Computed values

With LDA, we obtain for TaCoNiGa (F-43m, no. 216) (in the unit cell of TaCoNiAl) a density of states within about 0.2 eV of the Fermi level of 0.956 states/eV per atom, a mean Fermi velocity of 2.182 10⁵ m/s and a largest spin moment on one atom of 0.000 μB. With r2SCAN, we obtain for wakefieldite (YVO₄) (+2% biaxial strain parallel to (100)) a volume of 14 Å³ per atom. Measurements on unstrained YVO4 (I41/amd) find a volume of 13.28 Å³/atom (diffraction). Calculations on P₃Cl₁₄Br (I4/m, no. 87) with PBEsol yield a mean electron mass of 0.55 electron masses. With SCAN, we obtain for LiSeAsS (Cm, no. 8) a volume of 20 Å³ per atom. With r2SCAN, we obtain for Nb₃Al₄ (I4/mmm, no. 139) a theoretical band gap of 0.0 eV. With HSE06, we obtain for Cu3AgHf2S4Se2 (P1) a theoretical band gap of 1.7 eV. With vdW-DF-C09, we obtain for CrFCl₂ (Immm, no. 71) (-1% biaxial strain parallel to (001)) a net moment of 0.8 μB per atom. Calculations on Sr₂RuFeO₆ (C2/m, no. 12) with PBEsol yield a volume of 12 Å³ per atom. With LDA, we obtain for Sc2GaAlN4 (I-4) a hole mass (harmonic mean over directions) of 2.619 m_e. With r²SCAN+D3(BJ), we obtain for C₇H₉NO₂S (P1, no. 1) (+0.75% biaxial strain parallel to (100)) a volume of 10 Å³ per atom. Experiment gives unstrained C7H9NO2S (P1) a volume of 10.14 Å³/atom (295 K, diffraction). Calculations on ReSSe (P63mc) with optB88-vdW yield a density of states within about 0.2 eV of the Fermi level of 0.761 states/eV per atom. With GLLB-SC, we obtain for Pb5SnS3Te3 (P3m1) a hole mass (harmonic mean over directions) of 0.183 m_e. With BEEF-vdW, we obtain for Ta₂Ru₅Co (P4/mmm, no. 123) (-1.5% biaxial strain parallel to (100)) a density of states within about 0.2 eV of the Fermi level of 1.152 states/eV per atom. With r²SCAN+rVV10, we obtain for melonite (NiTe₂) a density of 7.697 g/cm³, a mean distance to the nearest neighbour of 2.575 Å, a lattice constant a of 3.849 Å, a lattice constant c of 5.279 Å and a shortest distance from Ni to another atom of 2.575 Å. Experimentally, it has a density of 7.74 g/cm³ (melonite, calculated from cell) and a = 3.85 Å (hP3). With HSE06, we obtain for GdCoPb₅ (P4/mmm, no. 123) a net moment of 1.2 μB per atom. With r2SCAN, we obtain for Pb₂FeTaO₆ (P4/mmm, no. 123) (remark: not the ground state) a volume of 13 Å³ per atom. Calculations on CoPd₃ (Cmmm, no. 65) with WC yield a density of states within about 0.2 eV of the Fermi level of 1.379 states/eV per atom, a mean Fermi velocity of 2.573 10⁵ m/s, a spin polarisation near the Fermi level of -65.54 % and a largest spin moment on one atom of 2.081 μB. Measurements on CoPd3 (phase not stated) find an ordered moment of 1.92 μB (for Co, neutron diffraction). With LDA, we obtain for WPt₅ (P4/mmm, no. 123) (remark: doubtful: it includes the strain energy of another functional's geometry) an energy of formation of -0.2 eV per atom. Calculations on HfAg3 (P4/nmm) with PET-MAD-S 1.6 (machine-learned potential) yield a volume of 19 Å³ per atom. With PET-OMAD-S (machine-learned potential), we obtain for Zn₃STe₂ (P3m1, no. 156) an elastic constant C44 of 21.08 GPa, a Poisson's ratio (Hill average) of 0.301, a longitudinal speed of sound in a polycrystal of 4.044 km/s, a transverse speed of sound in a polycrystal of 2.156 km/s and an elastic Debye temperature of 245.3 K. With PBEsol, we obtain for In3Ga5As7Sb (Pm) an energy of formation of -0.2 eV per atom. Calculations on Mn₄HgGaC₂ (P-6m2, no. 187) (ferromagnetically ordered) with AM05 (remark: doubtful: it includes the strain energy of another functional's geometry) yield an energy of formation of -0.1 eV per atom. Calculations on Ba₃Sr₂CaO₆ (C2, no. 5) with r2SCAN yield a hole mass (harmonic mean over directions) of 2.083 m_e. With r2SCAN, we obtain for Cr₃NbHf₂N₆ (P3m1, no. 156) a net moment of 0.7 μB per atom. Calculations on C₂₀H₁₆Br₄InS₈Se₈ (P-1, no. 2) (at a pressure of 2 GPa) with r²SCAN+D3(BJ) yield a lattice constant a of 6.383 Å, a lattice constant b of 7.774 Å, a lattice constant c of 32.90 Å, a density of 3.220 g/cm³, a mean distance to the nearest neighbour of 1.470 Å and a shortest distance from In to its first shell of neighbours of 2.486 Å. When C20H16Br4InS8Se8 (P-1) is measured, a = 6.726, b = 8.362, c = 33.554 Å (293.1 K, X-ray diffraction, on the paper's own axes). Calculations on Ta₂Se (P4/nmm, no. 129) (-2% biaxial strain parallel to (001)) with vdW-DF yield a theoretical band gap of 0.0 eV. In the lab, unstrained Ta2Se (P4/nmm) shows a band gap of 0 eV (a metal, no gap). Calculations on ordered CdSe₀.₇₅Te₀.₂₅ (Cm, no. 8) with r2SCAN yield a volume of 30 Å³ per atom. With MS-PBEl, we obtain for MnCoGe (P-62m, no. 189) a density of states within about 0.2 eV of the Fermi level of 0.428 states/eV per atom, a spin polarisation near the Fermi level of -57.10 % and a largest spin moment on one atom of 3.413 μB. Measurements on MnCoGe (hexagonal Ni2In-type, P63/mmc) find an ordered moment of 2.4 μB (for Mn, NMR). Calculations on C5H9NSe3S (P1) with rVV10 yield an energy of formation of 0.0 eV per atom. Calculations on Gd₄PtHg₂Ga (Pmmm, no. 47) (uniaxial strain ∥ [010]: -2.25%) with SevenNet-l3i5 (machine-learned potential) (remark: without LO-TO splitting) yield a top optical phonon of 131 cm⁻¹. Calculations on Mo₃PtB₄ (Pmmm, no. 47) with r2SCAN yield a volume of 10 Å³ per atom. With HSE06, we obtain for Sr₂CaB₆O₁₂ (R-3, no. 148) (in the unit cell of Ba₂CaB₆O₁₂) a theoretical smallest direct gap of 6.889 eV and a median energy of the optical transitions of 13.73 eV.